[HSEsol] LiSAF (LiSAF): bulk modulus B0 = 66 GPa
[optB88-vdW] monoclinic CsH2PO4 (cesium dihydrogen phosphate) (space group P21/m, No. 11): bulk modulus B0 = 26 GPa
[PBEsol, Reuss's bound at 300 K, on the crystal relaxed again in that] ZnTe (zinc telluride): bulk modulus B0 = 49 GPa [experiment: bulk modulus 51 GPa (cubic ZnS type, mean cation polyhedral modulus, equals crystal's by symmetry)]
[r²SCANh] NaVSi2O6 pyroxene: bulk modulus B0 = 129 GPa [experiment: bulk modulus 114.7 GPa (single crystal, single-crystal XRD in diamond-anvil cell to 11 GPa)]
[HSEsol] Ca4GdO(BO3)3 (space group Cm): bulk modulus B0 = 111 GPa
[revTPSS] brucite magnesium hydroxide: bulk modulus B0 = 48 GPa [experiment: bulk modulus 42 GPa (brucite)]
[DFT (PBE)] pyrochlore-type lanthanum zirconate: bulk modulus B0 = 157 GPa [experiment: bulk modulus 168 GPa (powder, synchrotron XRD in a diamond anvil cell)]
[HSE06 hybrid DFT] Bi4Si3O12 (space group I-43d): bulk modulus B0 = 56 GPa
[AM05] benitoite-type BaTiSi3O9: bulk modulus B0 = 111 GPa [experiment: bulk modulus 117.9 GPa (benitoite, low-pressure hexagonal, single crystal, single-crystal X-ray diffraction compression)]
[rVV10] zinc-blende cadmium sulphide (space group F-43m, No. 216): bulk modulus B0 = 55 GPa [experiment: CdS (P63mc): bulk modulus 64.3 GPa]
[revPBE+D3] hcp dysprosium (space group P63/mmc, No. 194): bulk modulus B0 = 41 GPa [experiment: bulk modulus 38.4 GPa]
[HSE06+D3] 1T-VSe2 (space group P-3m1): bulk modulus B0 = 52 GPa [experiment: bulk modulus 46.5 GPa (1T trigonal, 300 K, high-pressure powder x-ray diffraction)]
[revPBE+D3] wurtzite ZnO (space group P63mc): bulk modulus B0 = 133 GPa [experiment: bulk modulus 143 GPa (wurtzite)]
[LAK] zinc-blende boron arsenide: bulk modulus B0 = 136 GPa [experiment: bulk modulus 148 GPa (cubic)]
[RPBE, Reuss's bound, as under hydrostatic pressure] gillespite (BaFeSi4O10): bulk modulus B0 = 70 GPa [experiment: bulk modulus 62 GPa (gillespite I (tetragonal), single crystal, isothermal, static compression)]
[MS2] orthorhombic CsSCN (cesium thiocyanate) (space group Pnma, No. 62): bulk modulus B0 = 12 GPa [experiment: bulk modulus 13.2 GPa (adiabatic)]
[PBE0] NaCl-type calcium telluride: bulk modulus B0 = 39 GPa [experiment: bulk modulus 42 GPa (NaCl type, mean cation polyhedral modulus, equals crystal's by symmetry)]
[BLYP] CsCl-type TmCd: bulk modulus B0 = 54 GPa
[RPA] L12 scandium trialuminide (space group Pm-3m, No. 221), structure from r2SCAN relaxation: bulk modulus B0 = 93 GPa [experiment: bulk modulus 99 GPa (L1_2, 298 K)]
[PBEsol, Reuss's bound at 300 K, on the crystal relaxed again in that] gamma-copper(I) bromide: bulk modulus B0 = 52 GPa [experiment: bulk modulus 38.7 GPa]
[DFT (PBEsol)] half-Heusler titanium nickel tin: bulk modulus B0 = 139 GPa [experiment: bulk modulus 124.9 GPa]
[PET-OMat, Reuss's bound at 300 K, on a structure that the potential relaxed and DFT didn't] Pd (palladium): bulk modulus B0 = 150 GPa [experiment: bulk modulus 195.4 GPa (0 K, low-temperature limit)]
[r²SCANh] orthorhombic OsB2 (space group Pmmn): bulk modulus B0 = 333 GPa [experiment: bulk modulus 343 GPa (equation of state)]
[revPBE+D3] AlAs (aluminum arsenide): bulk modulus B0 = 76 GPa [experiment: bulk modulus 77 GPa (zincblende)]
[optB86b-vdW] rock-salt magnesium sulfide (space group Fm-3m, No. 225): bulk modulus B0 = 77 GPa [experiment: bulk modulus 78.9 GPa (powder, high-pressure equation of state)]
[AM05] scheelite lithium gadolinium fluoride: bulk modulus B0 = 76 GPa [experiment: bulk modulus 76 GPa (Birch-Murnaghan fit)]
[rev-vdW-DF2] monoclinic NbSe3 (niobium triselenide) (space group P21/m, No. 11): bulk modulus B0 = 45 GPa
[r²SCAN+rVV10] perovskite potassium nickel trifluoride (space group Pm-3m, No. 221): bulk modulus B0 = 94 GPa [experiment: bulk modulus 85.07 GPa (cubic perovskite, 298 K, adiabatic, from single-crystal elastic constants, ultrasonic pulse)]
[DFT (PBEsol)] monoclinic KPb2Cl5 (potassium lead chloride) (space group P21/c, No. 14) (remark: it relaxed far from the starting structure): bulk modulus B0 = 26 GPa
[DFT (PBE)] tetragonal ZrSiS (zirconium silicon sulfide) (space group P4/nmm, No. 129): bulk modulus B0 = 126 GPa [experiment: bulk modulus 141 GPa (tetragonal PbFCl-type, high-pressure synchrotron XRD)]
[r²SCAN+D3] cubic Nb-Rh compound NbRh3 (space group Pm-3m, No. 221): bulk modulus B0 = 285 GPa
[HSEsol] zinc-blende cadmium selenide: bulk modulus B0 = 55 GPa [experiment: CdSe (P63mc): bulk modulus 53 GPa]